{"formula": "Mo1 Ru2 Si3 Zr3", "sg": "Amm2", "xc": "r2SCAN", "D(E) averaged from about 0.2 eV below to about 0.2 eV above EF [states/eV per atom]": 0.323}
{"formula": "ordered Cd0.25Zn0.75Se0.5Te0.5", "sg": "R3m", "xc": "HSE06", "computed smallest valence-to-conduction band gap at the same k-point [eV]": 0.896, "harmonic average of the effective mass of holes over crystal directions [m_0]": 0.308}
{"formula": "O1 S1 Sn1", "sg": "P2_12_12", "xc": "r2SCAN+rVV10", "D(E) averaged from about 0.4 eV below to about 0.4 eV above EF [states/eV per atom]": 0.064}
{"formula": "N1 Si1 V1 W1", "sg": "Pmm2", "xc": "PBEsol", "mean atomic volume [Å³ per atom]": 12}
{"formula": "SrCaIr2Si2", "sg": "P4mm", "xc": "r2SCAN", "mean atomic volume [Å³ per atom]": 22}
{"formula": "AgAuGa2Se4", "sg": "I-4", "xc": "PET-OMat-S (machine-learned potential)", "enthalpy of formation [eV/atom]": -0.4}
{"formula": "Ge1 Hf1 O4", "sg": "I4_1/amd", "xc": "MACE-MPA-0 (machine-learned potential)", "enthalpy of formation [eV/atom]": -2.8}
{"formula": "Sc3Ni", "sg": "Immm", "xc": "HSE06", "mean atomic volume [Å³ per atom]": 20}
{"formula": "Mg1 Se3 Zn2", "sg": "I-4m2", "case": "(001) in-plane biaxial strain of -3%", "xc": "r2SCAN", "strain perpendicular to the (001) plane [%]": 3.517}
{"formula": "Al1 Hf1 Si1", "sg": "P3_212", "xc": "rSCAN", "D(E) averaged from about 0.2 eV below to about 0.2 eV above EF [states/eV per atom]": 0.679}
{"formula": "C1 Ti2", "sg": "P-3m1", "xc": "r2SCAN", "enthalpy of formation [eV/atom]": -0.7}
{"formula": "Ga2 Ta1 Ti4 V1", "sg": "I4/mmm", "case": "(001) in-plane biaxial strain of +2%", "xc": "HSE06", "remark": "doubtful; without LO-TO splitting", "highest Γ-point phonon frequency [cm^-1]": 290}
{"formula": "Hg3 Mg2 O1 Te4", "sg": "R3m", "xc": "MACE-MPA-0 (machine-learned potential)", "remark": "without LO-TO splitting", "highest Γ-point phonon frequency [cm^-1]": 417}
{"formula": "PdCoO2 delafossite", "lab value": "highest zone-centre phonon 730 cm⁻¹ (delafossite, single crystal)", "xc": "PET-OMat-S (machine-learned potential)", "remark": "without LO-TO splitting", "highest Γ-point phonon frequency [cm^-1]": 684}
{"formula": "Ge2 S5 Sn1 Te1", "sg": "P1", "xc": "HSE06+D3(BJ)", "computed Eg [eV]": 1.0}
{"formula": "Ag1 Al1 Cd2 S4", "sg": "I-42m", "xc": "HSE06", "remark": "doubtful", "harmonic average of the effective mass of holes over crystal directions [m_0]": 1.260}
{"formula": "Cs2 Ga1 H6 Na1", "sg": "Fm-3m", "xc": "r2SCAN", "remark": "without LO-TO splitting", "highest Γ-point phonon frequency [cm^-1]": 1396}
{"formula": "Ga6 N1 P3 Sb2", "sg": "Cm", "xc": "SevenNet-0 (machine-learned potential)", "mean atomic volume [Å³ per atom]": 22}
{"formula": "9R-ZnS", "lab value": "ZnS (F-43m): highest zone-centre phonon 277 cm⁻¹ (Raman scattering at room temperature)", "xc": "PBEsol", "remark": "without LO-TO splitting", "highest Γ-point phonon frequency [cm^-1]": 337}
{"formula": "Al9 Mo2 Ru1", "sg": "P312", "xc": "r2SCAN", "D(E) averaged from about 0.4 eV below to about 0.4 eV above EF [states/eV per atom]": 0.369}
{"formula": "Ge1 La1 O5 Sc1", "sg": "C2/c", "xc": "rVV10", "remark": "doubtful: it includes the strain energy of another functional's geometry", "enthalpy of formation [eV/atom]": -3.0}
{"formula": "C4 Cr1 Si2 Ti1", "sg": "P3m1", "xc": "PBEsol", "mean atomic volume [Å³ per atom]": 11}
{"formula": "B1 Ga1 P2", "sg": "P3m1", "xc": "r2SCAN", "lattice parameter a [Å]": 3.507, "length of lattice vector c [Å]": 5.920, "calculated density [g/cm3]": 3.753, "mean distance to the closest neighbouring atom [Å]": 2.082, "shortest P–neighbor distance in the first coordination shell [Å]": 1.980, "maximum first-shell P–neighbour separation r_max [Å]": 2.338}
{"formula": "CaPt3P", "sg": "I4mm", "xc": "r2SCAN", "e-ph resistivity at 300 K (I ∥ ab) [uOhm cm]": 66.33, "e-ph resistivity at 300 K (I ∥ c) [uOhm cm]": 33.74, "λe-ph": 0.669, "electron mean free path at 300 K [nm]": 2.920}
{"formula": "Al1 K1 Se1 Te1", "sg": "I2_12_12_1", "xc": "HSE06", "computed Eg [eV]": 3.4}
{"formula": "La3 Sr1 Zn2", "sg": "P4/mmm", "xc": "PET-OMAD-S (machine-learned potential)", "enthalpy of formation [eV/atom]": -0.2}
{"formula": "Os1 Te1 Ti1", "sg": "F-43m", "xc": "PBEsol", "remark": "without LO-TO splitting", "highest Γ-point phonon frequency [cm^-1]": 227}
{"formula": "C1 Ge1 Si1 Sn1", "sg": "P3m1", "xc": "r2SCAN", "mean atomic volume [Å³ per atom]": 18}
{"formula": "Al4 B1 P1 Sb4", "sg": "R3m", "xc": "MS-PBEl", "enthalpy of formation [eV/atom]": 0.0}
{"formula": "YTaN2", "sg": "R-3m", "xc": "PBEsol", "enthalpy of formation [eV/atom]": -1.6}
{"formula": "LiNbO3-type ZnTiO3", "sg": "R3c", "case": "-1.5% biaxial strain in the (0001) plane", "lab value": "unstrained ZnTiO3 (R-3): static permittivity 20 (at 1 MHz)", "xc": "PBEsol", "low-frequency dielectric constant": 33}
{"formula": "Ba1 S3 Ti1", "sg": "P4mm", "xc": "AM05", "enthalpy of formation [eV/atom]": -1.6}